DFT results

We ran PET-OMat-S (machine-learned potential) on orthorhombic NbCoPd in Imm2, #44 (remark: doubtful) and found that its VRH shear modulus G is 40.03 GPa, its isotropic Young's modulus in the Voigt–Reuss–Hill (VRH) scheme is 111.8 GPa, its ν_VRH is 0.397, its vL (polycrystal) is 4.923 km/s, its transverse elastic wave velocity in the polycrystal is 2.036 km/s and its θD from the mean sound velocity is 279.4 K.
We ran PBEsol on monoclinic Ba2La2O2Se3 in C2/m, #12 and found that its VRH shear modulus G is 22.54 GPa, its isotropic Young's modulus in the Voigt–Reuss–Hill (VRH) scheme is 57.96 GPa, its ω_max(Γ) of the simulation cell is 518.7 cm⁻¹, its ν_VRH is 0.285, its vL (polycrystal) is 3.644 km/s and its transverse elastic wave velocity in the polycrystal is 1.996 km/s.
When MgTiO3 (R-3) is measured, the Debye temperature is 687 K (from elastic constants, from the density and sound velocities measured by Liebermann). When MgTiO3 (ilmenite structure, R-3) is measured, the longitudinal speed of sound is 8.38 km/s (polycrystal) and the transverse speed of sound is 4.49 km/s (polycrystal). When monoclinic MgTiO3 in C2/m, #12 is calculated with rigid-ion Morse (force field) (remark: doubtful: it relaxed to a cell whose proportions differ from the given one's by over 8%), the VRH shear modulus G is 54.80 GPa, the isotropic Young's modulus in the Voigt–Reuss–Hill (VRH) scheme is 138.7 GPa, the ν_VRH is 0.266, the vL (polycrystal) is 7.048 km/s, the transverse elastic wave velocity in the polycrystal is 3.983 km/s and the θD from the mean sound velocity is 583.4 K.
In experiments on Ga0.5Al0.5Sb (alloy, F-43m), the Knoop hardness is 335 kgf/mm² (polycrystal). When orthorhombic ordered Ga0.5Al0.5Sb in Pmm2, #25 is calculated with PET-MAD-S 1.6 (machine-learned potential), the VRH shear modulus G is 27.06 GPa, the isotropic Young's modulus in the Voigt–Reuss–Hill (VRH) scheme is 68.76 GPa, the ν_VRH is 0.271, the estimated Vickers hardness (empirical correlation) is 4.086 GPa, the vL (polycrystal) is 4.219 km/s and the transverse elastic wave velocity in the polycrystal is 2.366 km/s.
We ran PBEsol0 on CdAlAsO in Pca21 and found that its VRH shear modulus G is 28.80 GPa, its isotropic Young's modulus in the Voigt–Reuss–Hill (VRH) scheme is 77.59 GPa, its ω_max(Γ) of the simulation cell is 692.1 cm⁻¹, its ν_VRH is 0.347, its vL (polycrystal) is 4.856 km/s and its transverse elastic wave velocity in the polycrystal is 2.351 km/s.
When trigonal FrKAg2Te2 in P-3m1, #164 is calculated with PET-MAD-S 1.6 (machine-learned potential), the VRH shear modulus G is 13.38 GPa, the isotropic Young's modulus in the Voigt–Reuss–Hill (VRH) scheme is 33.78 GPa, the elastic stiffness coefficient c11 is 57.46 GPa, the elastic stiffness coefficient c12 is 24.84 GPa, the elastic stiffness coefficient c13 is 10.44 GPa and the elastic stiffness coefficient c33 is 27.34 GPa.
When tetragonal Tl2SBr2Cl4 in I4/mmm, #139 is calculated with LDA, the VRH shear modulus G is 13.22 GPa, the isotropic Young's modulus in the Voigt–Reuss–Hill (VRH) scheme is 34.44 GPa, the ω_max(Γ) of the simulation cell is 343.0 cm⁻¹, the ν_VRH is 0.302, the vL (polycrystal) is 2.874 km/s and the transverse elastic wave velocity in the polycrystal is 1.529 km/s.
We ran GFN1-xTB (tight binding) on tetragonal HfTi3C2N2 in P4/mmm, #123 and found that its VRH shear modulus G is 123.2 GPa, its isotropic Young's modulus in the Voigt–Reuss–Hill (VRH) scheme is 312.7 GPa, its elastic stiffness coefficient c11 is 419.9 GPa, its elastic stiffness coefficient c12 is 108.1 GPa, its elastic stiffness coefficient c13 is 127.2 GPa and its elastic stiffness coefficient c33 is 468.8 GPa.
When orthorhombic Fe6Al3VSi2 in Cmmm, #65 is calculated with MACE-MPA-0 (machine-learned potential), the VRH shear modulus G is 120.3 GPa, the isotropic Young's modulus in the Voigt–Reuss–Hill (VRH) scheme is 302.0 GPa, the ω_max(Γ) of the simulation cell is 347.1 cm⁻¹, the E_mix (ref. Fe2AlSi and Fe2AlV, both P4/mmm) is -27.55 meV/atom, the ν_VRH is 0.255 and the vL (polycrystal) is 7.523 km/s.
We ran SevenNet-l3i5 (machine-learned potential) on tetragonal B5N4P in I-4m2, #119 (remark: doubtful: it relaxed to a cell whose proportions differ from the given one's by over 8%) and found that its VRH shear modulus G is 202.4 GPa, its isotropic Young's modulus in the Voigt–Reuss–Hill (VRH) scheme is 511.5 GPa, its elastic stiffness coefficient c11 is 692.3 GPa, its elastic stiffness coefficient c12 is 101.8 GPa, its elastic stiffness coefficient c13 is 260.1 GPa and its elastic stiffness coefficient c33 is 627.6 GPa.
We ran SevenNet-l3i5 (machine-learned potential) on MgLaSn in I4/mmm and found that its VRH shear modulus G is 17.93 GPa, its isotropic Young's modulus in the Voigt–Reuss–Hill (VRH) scheme is 48.00 GPa, its elastic stiffness coefficient c11 is 78.49 GPa, its elastic stiffness coefficient c12 is 47.78 GPa, its elastic stiffness coefficient c13 is 30.88 GPa and its elastic stiffness coefficient c33 is 73.03 GPa.
When tetragonal ordered Mg0.2Zn0.8S in I-4m2, #119 is calculated with PET-MAD-S 1.6 (machine-learned potential), the VRH shear modulus G is 30.76 GPa, the isotropic Young's modulus in the Voigt–Reuss–Hill (VRH) scheme is 80.78 GPa, the elastic stiffness coefficient c11 is 122.6 GPa, the elastic stiffness coefficient c12 is 33.01 GPa, the elastic stiffness coefficient c13 is 59.59 GPa and the elastic stiffness coefficient c33 is 98.29 GPa.
When tetragonal CaPdNiP2 in I-4m2, #119 is calculated with PET-OMat-S (machine-learned potential), the VRH shear modulus G is 49.17 GPa, the isotropic Young's modulus in the Voigt–Reuss–Hill (VRH) scheme is 128.7 GPa, the elastic stiffness coefficient c11 is 178.8 GPa, the elastic stiffness coefficient c12 is 60.93 GPa, the elastic stiffness coefficient c13 is 84.67 GPa and the elastic stiffness coefficient c33 is 201.2 GPa.
When Mo8Pd in I4/mmm is calculated with EAM (force field), the VRH shear modulus G is 112.4 GPa, the isotropic Young's modulus in the Voigt–Reuss–Hill (VRH) scheme is 291.5 GPa, the elastic stiffness coefficient c11 is 391.1 GPa, the elastic stiffness coefficient c12 is 164.7 GPa, the elastic stiffness coefficient c13 is 159.0 GPa and the elastic stiffness coefficient c33 is 408.1 GPa.
When trigonal MgCdZnSe3 in P3m1, #156 is calculated with MACE-MPA-0 (machine-learned potential), the VRH shear modulus G is 17.52 GPa, the isotropic Young's modulus in the Voigt–Reuss–Hill (VRH) scheme is 46.65 GPa, the elastic stiffness coefficient c11 is 74.52 GPa, the elastic stiffness coefficient c12 is 34.02 GPa, the elastic stiffness coefficient c13 is 28.83 GPa and the elastic stiffness coefficient c33 is 82.55 GPa.
When rhombohedral Mg2NBr in R-3m, #166 is calculated with PBEsol, the VRH shear modulus G is 51.52 GPa, the isotropic Young's modulus in the Voigt–Reuss–Hill (VRH) scheme is 127.7 GPa, the elastic stiffness coefficient c11 is 202.8 GPa, the elastic stiffness coefficient c12 is 44.51 GPa and the elastic stiffness coefficient c13 is 25.83 GPa.